First-principles data

Compound, Space group, Method, Remark, Result, experiment
La2MnCrO6, C2/m, r²SCAN+U, -, heat of formation -3.08 eV atom⁻¹, -
brannerite-type cadmium metavanadate, C2/m, DFT-HSE06, -, K_HSE06 38 GPa; shear modulus calculated with the HSE06 hybrid functional 27 GPa; HSE06 Young's modulus 66 GPa, -
KPd₂Br₅, Fdd2, r²SCAN+rVV10, -, net magnetic moment μ 0.00 μB per atom, -
Rb3Au3Sb2, R-3m, DFT-PBE, -, V/N 35.1 Å3/atom, volume 32.49 Å³/atom (diffraction)
K4Li3As7Te7O42, P3, "a learned potential, Reuss's bound at 300 K, on a structure that the potential relaxed and DFT didn't", -, bulk modulus in the Reuss approximation at 300 K computed with a machine-learned force field 26.7 GPa, -
AuScO₂, P6₃/mmc, DFT-HSE06, -, V/N 13.8 Å3/atom, -
FeNbO4, F-43m, DFT-PBE, -, maximum local magnetic moment 3.52 Bohr magnetons; μ_0M_s 0.00 T; energetic preference for ferromagnetism over the lowest-lying alternative ordering -49.6 meV per magnetic atom, -
CsAgO, I4/mmm, r²SCAN+rVV10, -, V/N 26.2 Å3/atom, volume 26.96 Å³/atom (diffraction)
UCo₂P₂, I4/mmm, DFT-r2SCAN, -, net magnetic moment μ 0.42 μB per atom, -
Ce3PbB, Pm-3m, DFT-r2SCAN, -, mass density 7.68 g cm⁻³; formation energy with respect to competing phases 136 meV per atom; energy of cohesion 4.56 eV atom⁻¹; density of states at the Fermi level 1.23 per eV per atom, -
MgZrAs₂, R3̄m, DFT-r2SCAN, -, V/N 20.8 Å3/atom, -
AsP, Cmc2₁, r²SCAN+rVV10, -, heat of formation 0.04 eV atom⁻¹, -
TlBe₂(BO₃)F₂, R32, DFT-r2SCAN, -, heat of formation -2.78 eV atom⁻¹, -
Tl4SnTe3, R-3m, r²SCAN+rVV10, -, net magnetic moment μ 0.00 μB per atom, -
Cs₁₂Cu₁₁O₁₂, C2, DFT-r2SCAN, the magnetic order is undecided, net magnetic moment μ 0.03 μB per atom, -
KLaSe₂, R3̄m, DFT-HSE06, -, calculated bandgap 2.99 eV, -
BaSrZn₄P₄, P4/mmm, PBE0, -, heat of formation -0.76 eV atom⁻¹, -
YAlF₆, Fm3̄m, r²SCAN0, -, V/N 15.5 Å3/atom, -
FeSO4, P42/mmc, r²SCAN+U, -, maximum local magnetic moment 3.43 Bohr magnetons; μ_0M_s 0.00 T; energetic preference for ferromagnetism over the lowest-lying alternative ordering -7.3 meV per magnetic atom, "FeSO4 (CrVO4 type, Cmcm): ordered moment 4.1 μB (for Fe)"
O₂H₄SeBr₂, P1, r²SCAN+rVV10, -, mass density 2.98 g cm⁻³; formation energy with respect to competing phases 67 meV per atom; energy of cohesion 2.99 eV atom⁻¹, -
matlockite-type calcium fluoride bromide, -, DFT-r2SCAN, -, heat of formation -3.31 eV atom⁻¹, -
Na₂MnRuO₄, P2/m, r²SCAN+U, the magnetic order is undecided, net magnetic moment μ 0.00 μB per atom, -
AuO, I4₁/a, r²SCAN+rVV10, -, heat of formation -0.01 eV atom⁻¹, -
Cr₃TeI₇, P3m1, DFT-HSE06, -, calculated bandgap 1.32 eV, -
MnTcO₃, C2/c, r²SCAN+U, -, mass density 5.50 g cm⁻³; formation energy with respect to competing phases 85 meV per atom, -
HfNF, P4/nmm, DFT-PBE, -, net magnetic moment μ 0.00 μB per atom, -
Mn₅B₂P, I4/mcm, DFT-PBE, -, heat of formation -0.46 eV atom⁻¹, -
Hg₃O₂I, C2/m, DFT-HSE06, -, calculated bandgap 1.73 eV, -
LiCaBe₂Si₂, P3̄m1, DFT-r2SCAN, -, K0 69 GPa, -
LiGaMo₂O₈, P1̄, DFT-r2SCAN, -, mass density 4.22 g cm⁻³; formation energy with respect to competing phases -5 meV per atom; energy of cohesion 5.36 eV atom⁻¹, LiGaMo2O8 (phase not stated): density 4.13 g/cm³ (single crystal)
NaPF6, R-3, DFT-r2SCAN, -, shear modulus 11 GPa; Young's modulus (Y) 25 GPa, -
Sr₉P₅N₁₂, C2/m, DFT-HSE06, -, heat of formation -1.01 eV atom⁻¹, -